Calculated properties

Lu2FeO5 (space group C2/c) by r2SCAN+U → computed band gap 0.65 eV
MgFeInS$_4$ (space group No. 11) by DFT (r2SCAN) → largest atomic moment 3.52 μB, magnetisation 0.00 T, lead of parallel spins over the best other order -187 meV per magnetic atom
ScIrGa$_2$ (space group No. 63) by DFT (r2SCAN) → bulk modulus 129 GPa
SbSF (space group No. 26) by hybrid DFT (HSE06) → computed band gap 2.58 eV
HB$_3$O$_5$ (space group No. 4) by G0W0@r2SCAN → computed least direct gap by G0W0 with spin-orbit coupling 11.74 eV, computed excess of the least direct gap over the band gap by G0W0 with spin-orbit coupling 0.34 eV
Ta$_3$WSe$_4$S$_4$ (space group No. 160) by r2SCAN+rVV10 → density 7.87 g/cm³, energy above competing phases 17 meV/atom, cohesive energy 5.69 eV/atom, states at Fermi level 0.52 per eV per atom
BaThAt$_6$ (space group No. 148), temperature: 300 by Boltzmann equation in r2SCAN → mean width of the phonons, as a share of their frequency, at 300 K by the Boltzmann equation in r2SCAN 12.1 %
Hf$_2$TaOs$_5$Ga$_2$ (space group No. 166) by DFT (r2SCAN) → volume 15.6 Å³ per atom
BiGaTeO$_6$ (space group No. 163) by DFT-PBE → volume 13.3 Å³ per atom
alpha-NaFeO2-type potassium bismuth sulfide by HSEsol → computed least direct gap 2.40 eV, density 4.93 g/cm³, energy above competing phases -68 meV/atom [lab value: KBiS2 (alloy, Fm-3m): band gap 1.23 eV (diffuse reflectance)]
KAsF$_6$ (potassium hexafluoroarsenate) (space group No. 225) by PBE0 → computed band gap 9.23 eV
H$_5$IO$_3$ (space group No. 5) by r2SCAN+D4 → density 2.46 g/cm³, energy above competing phases 81 meV/atom
ordered NaGa$_{0.5}$Al$_{0.5}$Te$_2$ (space group No. 121) by r2SCAN+rVV10 → formation energy -0.76 eV per atom
ZrPtAl (space group No. 190) by DFT (r2SCAN) → volume 17.7 Å³ per atom
Ca$_3$Mn$_2$N$_2$F$_4$ (space group No. 71) by hybrid DFT (HSE06) → computed least direct gap 2.08 eV, density 3.63 g/cm³
HoRuGe (space group No. 62) by DFT-PBE → shear modulus 47 GPa, Young's modulus 127 GPa
BaLaMnO$_4$ (space group No. 129) by r2SCAN+U+rVV10 → volume 14.4 Å³ per atom
K$_3$Ni$_4$F$_{12}$ (space group No. 229) by DFT (r2SCAN) → shear modulus 48 GPa, Young's modulus 125 GPa
RaPbBr$_4$ (space group No. 166) by DFT (r2SCAN) → net magnetic moment 0.00 μB per atom
Fe$_2$NiB (space group No. 62) by DFT-PBE → largest atomic moment 1.99 μB, magnetisation 1.29 T, size of the spin polarisation at Fermi level 36 %, lead of parallel spins over the best other order 61 meV per magnetic atom
NaCuO2 (space group C2/m) by r2SCAN+rVV10 → formation energy -1.19 eV per atom
Ti$_3$Fe$_3$C (space group No. 129) by DFT (r2SCAN) → volume 12.5 Å³ per atom
BeF2 (space group Fd-3m) by hybrid DFT (HSE06) → net magnetic moment 0.00 μB per atom
WBO$_4$ (space group No. 141) by r2SCANh → volume 8.8 Å³ per atom
TlCuS (space group No. 129), compare: structure by PBEsol against the same structure → energy in PBEsol above the lower structure in its try's report 16 meV per atom
NaFeN (space group No. 129) by r2SCAN+rVV10 → net magnetic moment 0.00 μB per atom
KGdTe4 (space group P4/nbm) by DFT (r2SCAN) → density 5.62 g/cm³, energy above competing phases 1 meV/atom, cohesive energy 3.42 eV/atom
NiRh$_3$Be$_3$ (space group No. 148) by DFT (r2SCAN) → largest atomic moment 0.83 μB, magnetisation 0.13 T, size of the spin polarisation at Fermi level 1 %, lead of parallel spins over the best other order 7 meV per magnetic atom
Sc(OH)2Br (space group P-1) by r2SCAN+rVV10 → formation energy -2.10 eV per atom
Mo$_4$Fe$_2$C (space group No. 227) by DFT (r2SCAN) → largest atomic moment 2.46 μB, magnetisation 0.54 T, size of the spin polarisation at Fermi level 10 %, lead of parallel spins over the best other order 68 meV per magnetic atom
TlAg$_2$AuS$_2$ (space group No. 12) by r2SCAN+rVV10 → net magnetic moment 0.00 μB per atom
FeB$_2$O$_4$ (space group No. 2) by r2SCAN+U → largest atomic moment 3.48 μB, magnetisation 0.00 T, lead of parallel spins over the best other order -14 meV per magnetic atom